Simulation summary

HSE06 gives thorium titanate (ThTi₂O₆) (C2/m) a calculated smallest direct band-gap energy E_g,dir of 4.99 eV, a calculated band gap in the presence of spin-orbit coupling of 4.65 eV, a density of 6.11 g cm⁻³ and an E_hull (compound itself excluded from the hull) of -2 meV per atom. As measured, it has a density of 6.08 g/cm³ (synthetic, solid-state reaction at 1610 C, X-ray diffraction). HSE06 predicts that Sn₄AlCu₃Ir₂Hf₅ (C2) has a calculated smallest direct band-gap energy E_g,dir of 0.70 eV and a calculated band gap in the presence of spin-orbit coupling of 0.44 eV. HSE06 gives KNbN2 (P3121) a calculated smallest direct band-gap energy E_g,dir of 2.66 eV. r2SCAN gives GaCl₂F (Immm) a calculated smallest direct band-gap energy E_g,dir of 4.20 eV. HSE06 predicts that In₃Zn₂Li₃Se₄S₄ (P2₁/m) has a calculated smallest direct band-gap energy E_g,dir of 2.36 eV. HSE06 predicts that CdAg₂GeSe₄ (P4̄2m) has a calculated smallest direct band-gap energy E_g,dir of 0.89 eV. r2SCAN gives silica (SiO₂) (Ibam) a calculated smallest direct band-gap energy E_g,dir of 6.63 eV. Measurements on SiO2 (P42/mnm) find an optical gap of 8.75 eV (single crystal, 290 K, optical absorption threshold). HSE06 gives CaCu2O2 (I41/amd) a calculated smallest direct band-gap energy E_g,dir of 2.75 eV. HSE06 gives Ca₂CO₄ (Pnma) a calculated smallest direct band-gap energy E_g,dir of 7.17 eV. r2SCAN predicts that Al₃AsS₃ (Cmc2₁) has a calculated smallest direct band-gap energy E_g,dir of 2.78 eV and a calculated band gap in the presence of spin-orbit coupling of 2.78 eV. HSE06 predicts that CaSrBN₂F (Pnma) has a calculated smallest direct band-gap energy E_g,dir of 4.04 eV. HSE06 gives WSr₄O₇ (P2₁) a calculated smallest direct band-gap energy E_g,dir of 4.41 eV, a density of 5.74 g cm⁻³ and an E_hull (compound itself excluded from the hull) of 30 meV per atom.